DFT results

When La2Zn17 (R-3m) is measured, a = 9.132, c = 13.334 Å (diffraction).
Task: estimate the PBE result for rhombohedral La2Zn17 (R-3m).
Answer: a-axis lattice constant 9.139 Å, cell length c 13.34 Å, ρ_calc 7.170 g cm⁻³ and ⟨dNN⟩ 2.672 Å

Task: estimate the LDA result for rhombohedral SnC3Si (R3m) (at 12 GPa).
Answer: a-axis lattice constant 3.123 Å, cell length c 38.60 Å, ρ_calc 5.586 g cm⁻³, ⟨dNN⟩ 1.821 Å, min. Si–1NN distance 1.798 Å and longest Si bond length in the first coordination shell 1.910 Å

Q: What does PBEsol give for monoclinic PtPdNi2Ge4 (Pm)?
A: The a-axis lattice constant is 5.517 Å, the cell parameter along the b axis is 3.532 Å, the cell length c is 5.976 Å, the ρ_calc is 10.12 g cm⁻³, the ⟨dNN⟩ is 2.394 Å and the lattice angle β of the conventional cell is 90.08 °.

Measurements on CaPd2As2 (I4/mmm) find a = 4.299, c = 10.102 Å.
Q: What does r²SCAN give for tetragonal CaPd2As2 (I4/mmm)?
A: The a-axis lattice constant is 4.305 Å, the cell length c is 10.23 Å, the ρ_calc is 7.056 g cm⁻³, the ⟨dNN⟩ is 2.649 Å, the min. Ca–1NN distance is 3.282 Å and the longest Ca bond length in the first coordination shell is 3.342 Å.

Q: What does PBE give for monoclinic TaMo2Cu2Al6 (Cm)?
A: The a-axis lattice constant is 9.411 Å, the cell parameter along the b axis is 3.706 Å, the cell length c is 9.729 Å, the ρ_calc is 6.645 g cm⁻³, the ⟨dNN⟩ is 2.624 Å and the lattice angle β of the conventional cell is 102.9 °.

Q: What does PBEsol give for orthorhombic TaNbO4 (Pmn2_1)?
A: The a-axis lattice constant is 2.874 Å, the cell parameter along the b axis is 9.890 Å, the cell length c is 4.932 Å, the ρ_calc is 8.004 g cm⁻³ and the ⟨dNN⟩ is 1.988 Å.

Q: What does PBE+U give for Na11Tl3Mn2O9 (P3)?
A: The a-axis lattice constant is 6.621 Å and the cell length c is 11.57 Å.

Q: What does PBEsol give for orthorhombic Ba2SnTiO6 (Amm2) (+1.5% uniaxial strain along [001])?
A: The a-axis lattice constant is 8.000 Å, the cell parameter along the b axis is 5.763 Å, the cell length c is 5.879 Å, the ρ_calc is 6.582 g cm⁻³, the ⟨dNN⟩ is 2.118 Å and the min. Sn–1NN distance is 2.053 Å.

Q: What does PBEsol give for Pb2ZrTiO6 (Fm-3m)?
A: The a-axis lattice constant is 8.056 Å, the ρ_calc is 8.251 g cm⁻³ and the ⟨dNN⟩ is 2.144 Å.

Task: estimate the PBEsol result for trigonal SnSi5Ge6 (P3m1) (-1.5% biaxial strain in the (0001) plane).
Answer: a-axis lattice constant 3.903 Å, cell length c 19.82 Å, ρ_calc 4.412 g cm⁻³, ⟨dNN⟩ 2.402 Å, min. Sn–1NN distance 2.530 Å and longest Sn bond length in the first coordination shell 2.632 Å

Q: What does PBEsol give for hexagonal ZrPt6Si6 (P6/mmm) (at 10 GPa)?
A: The a-axis lattice constant is 5.351 Å, the cell length c is 7.661 Å, the ρ_calc is 12.50 g cm⁻³, the ⟨dNN⟩ is 2.458 Å and the mean bond length between the Zr site and its 2 nearest neighbours is 2.645 Å.

Q: What does PBEsol give for CdZn2S3 (P3m1) (-0.8% biaxial strain in the (0001) plane)?
A: The a-axis lattice constant is 3.853 Å, the cell length c is 19.40 Å, the ρ_calc is 4.519 g cm⁻³, the ⟨dNN⟩ is 2.345 Å, the min. S–1NN distance is 2.305 Å and the longest S bond length in the first coordination shell is 2.504 Å.

Q: What does PBE give for Sr2ZrHfO6 (I4/m)?
A: The a-axis lattice constant is 5.797 Å, the cell length c is 8.364 Å, the ρ_calc is 6.391 g cm⁻³ and the ⟨dNN⟩ is 2.197 Å.

Q: What does PBEsol give for rhombohedral Ti4C3 (R3m) (-1% uniaxial strain along [0001])?
A: The a-axis lattice constant is 3.067 Å, the cell length c is 28.93 Å, the ρ_calc is 4.807 g cm⁻³, the ⟨dNN⟩ is 2.081 Å, the min. C–1NN distance is 2.049 Å and the longest C bond length in the first coordination shell is 2.215 Å.

Q: What does PBEsol give for HfZr2NbO8 (P-4m2)?
A: The a-axis lattice constant is 3.564 Å, the cell length c is 10.21 Å, the ρ_calc is 7.446 g cm⁻³, the ⟨dNN⟩ is 2.062 Å, the min. Nb–1NN distance is 2.041 Å and the longest Nb bond length in the first coordination shell is 2.041 Å.

Task: estimate the PBE result for orthorhombic SnSiO4 (F222) (-1% biaxial strain in the (001) plane).
Answer: a-axis lattice constant 5.128 Å, cell parameter along the b axis 10.06 Å, cell length c 16.44 Å, ρ_calc 3.301 g cm⁻³, ⟨dNN⟩ 1.735 Å and min. O–1NN distance 1.623 Å